Na2NiF5 in C2/c by r²SCAN+U -> volume per atom 13 A^3/atom
NaCeMo2O8 in I-4 by r²SCAN+U -> volume per atom 14 A^3/atom
FrCuCl3 in C2/c by r²SCAN+rVV10 -> volume per atom 27 A^3/atom
rhombohedral BaNi2In in #166 by r²SCAN -> volume per atom 23 A^3/atom
WMo2Te2S4 in P3m1 by r²SCAN+rVV10 -> volume per atom 21 A^3/atom
monoclinic Na2UMoO6 in #14 by r²SCAN+U -> volume per atom 13 A^3/atom
monoclinic La6Bi3As2Se in #12 by r²SCAN+rVV10 -> volume per atom 32 A^3/atom
C11b molybdenum digermanide by r²SCAN -> volume per atom 15 A^3/atom [lab value: MoGe2 (Pnma): volume 15.65 Å³/atom (diffraction)]
CsBiCd2Br8 in C2/m by r²SCAN+rVV10 -> volume per atom 36 A^3/atom
trigonal NaBaNpCl6 in #163 by r²SCAN+U -> volume per atom 33 A^3/atom
cubic YMgZn4 in #216 by r²SCAN -> volume per atom 18 A^3/atom
Mo2CoPt in Pmmm by r²SCAN -> volume per atom 14 A^3/atom